DFT results

hexagonal AsSe [No. 194], pressurized to 4.5 GPa
functional: r2SCAN+D3(BJ)
mass per unit volume: 5.353 g/cm^3
mean nearest-neighbor separation: 2.613 Å
minimum pair distance r_min around As sites: 2.613 Å
experiment: AsSe (monoclinic, P21/c) at ambient pressure: density = 4.811 g/cm³

Pb4ZnTe5 [C2/m]
functional: MACE-MPA-0 (machine-learned potential)
enthalpy of formation: -0.36 eV/atom

A15 V₃Pd [No. 223]
functional: MACE-MPA-0 (machine-learned potential)
average volume per atom: 13.8 Å³/atom
experiment: volume = 13.96 Å³/atom (diffraction)

orthorhombic Hg₃Zn₂S₂Te₃ [No. 44]
functional: PET-OMat-S (machine-learned potential)
incompressibility: 43 GPa

tetragonal TaPd₅Zn₄ [No. 123]
functional: DFT (LDA)
DOS near E_F (about ±0.2 eV): 0.334 states/eV per atom

tetragonal B₄P₃As [No. 121], uniaxial strain ε = -3% along [001]
functional: GW (G₀W₀@HSE06)
computed band gap: 1.58 eV

AuAg2 [Immm]
functional: DFT-PBEsol
DOS near E_F (about ±0.2 eV): 0.258 states/eV per atom
mean Fermi speed: 11.90 10⁵ m/s
shear modulus (VRH average): 35.37 GPa
E_Hill: 97.72 GPa
polycrystalline Poisson's ratio ν (Hill average): 0.381
polycrystalline longitudinal elastic wave velocity v_l: 3.673 km s⁻¹

L12 AlCo₃, (001) in-plane biaxial strain of +3%
functional: PET-OMat-S (machine-learned potential)
average volume per atom: 11.3 Å³/atom

cubic Hf [No. 223]
functional: DFT-r2SCAN
DOS near E_F (about ±0.2 eV): 2.317 states/eV per atom

monoclinic CdTa₂O₆ [No. 12]
functional: DFT-PBEsol
computed band gap: 3.67 eV

tetragonal Zr₅Zn₂Al [No. 139]
functional: DFT-PBEsol
elastic constant C33: 130.3 GPa
elastic constant C44: 74.93 GPa
polycrystalline Poisson's ratio ν (Hill average): 0.326
polycrystalline longitudinal elastic wave velocity v_l: 4.973 km s⁻¹
polycrystalline transverse sound velocity: 2.529 km s⁻¹
Debye temperature derived from elastic moduli: 315.8 K

PtCo3Al4 [P4/mmm]
functional: WC
average volume per atom: 12.1 Å³/atom

orthorhombic LuVPO [No. 51]
functional: DFT-PBEsol
highest Γ-point phonon frequency of the simulation cell: 656.4 1/cm
largest single-site spin moment (m_max): 1.651 μB

monoclinic CsBe₂I₅ [No. 5]
functional: PET-OMat-S (machine-learned potential)
remark: without LO-TO splitting
top zone-centre optical mode: 482 1/cm

trigonal Cd₂HgSe₃ [No. 156]
functional: r2SCAN+D4
computed band gap: 0.30 eV

Si2C3 [Imma]
functional: MS-PBEl
remark: doubtful: it includes the strain energy of another functional's geometry
enthalpy of formation: 0.52 eV/atom

rhombohedral ordered Mg₀.₅Cd₀.₅Se [No. 160]
functional: DFT-r2SCAN
shear modulus (VRH average): 16.43 GPa
E_Hill: 44.50 GPa
elastic constant C11: 78.11 GPa
elastic constant C12: 39.87 GPa
elastic constant C13: 34.91 GPa

cubic LaB₆ [No. 221]
functional: DFT-r2SCAN
mass per unit volume: 4.726 g/cm^3
mean nearest-neighbor separation: 1.859 Å
lattice parameter along the a axis: 4.152 Å
La-site bond length averaged over the 24 nearest neighbours: 3.051 Å
experiment: density = 4.73 g/cm³, a = 4.153 Å (cubic, CsCl type)

triclinic Ga₃AlP₂SbAs [No. 1]
functional: DFT-r2SCAN
hole effective mass m_h* harmonically averaged over directions: 0.192 mₑ

rhombohedral Pb₄SnSe₂Te₃ [No. 166]
functional: PET-OMat-S (machine-learned potential)
shear modulus (VRH average): 19.37 GPa
E_Hill: 50.04 GPa
elastic constant C11: 65.43 GPa
elastic constant C12: 23.71 GPa
elastic constant C13: 32.46 GPa
elastic constant C33: 52.97 GPa

cubic ordered Hf₀.₅Zr₀.₅Fe₂ [No. 216], uniaxial strain ε = -2% along [001]
functional: DFT-PBEsol
computed band gap: 0.00 eV

trigonal Hf₂VS₄Te₂ [No. 156]
functional: DFT-r2SCAN
net spin moment: 0.14 μB/atom

tetragonal MgFeRh₄Al₂ [No. 123]
functional: r2SCAN+SOC
DOS near E_F (about ±0.2 eV): 0.180 states/eV per atom
largest single-site spin moment (m_max): 3.386 μB
max. abs. orbital moment on a single atom: 0.049 μB

trigonal InAlPAs [No. 156]
functional: SCAN
electron effective mass m*: 0.11 mₑ

rhombohedral Zr₃O [No. 167], +3% biaxial (11-20) strain at constant perpendicular cell length
functional: DFT-r2SCAN
mean nearest-neighbor separation: 2.301 Å
minimum first-shell distance around Zr: 2.289 Å
distance from zirconium to the furthest atom in its first coordination sphere: 2.339 Å

rhombohedral ZnAl₄As₄S [No. 160]
functional: DFT-PBEsol
computed min. direct gap: 1.302 eV

orthorhombic Mg₂Zn₃S₄Se [No. 44]
functional: DFT (LDA)
electron effective mass m*: 0.18 mₑ

cubic Ti₃Ru [No. 225]
functional: DFT-HSE06
remark: doubtful
net spin moment: 0.80 μB/atom

bcc V, uniaxial ε_[111] = +2.25%, ε_⊥ = 0
functional: DFT-PBEsol
DOS near E_F (about ±0.2 eV): 1.790 states/eV per atom
mean Fermi speed: 3.939 10⁵ m/s
total energy per atom referenced to zero strain: 4.057 meV/atom
stress along the uniaxial loading direction (positive for tension): 4.763 GPa

monoclinic V₅Se₂S₂ [No. 12]
functional: HSE12s
average volume per atom: 14.4 Å³/atom

tetragonal Ba₂ScTaO₆ [No. 123]
functional: DFT-PBEsol
frequency of the lowest Γ-point optical mode (negative values denote imaginary frequencies): -48.99 1/cm

rhombohedral Sr₈AuN₄ [No. 166]
functional: DFT-PBEsol
DOS near E_F (about ±0.4 eV): 0.273 states/eV per atom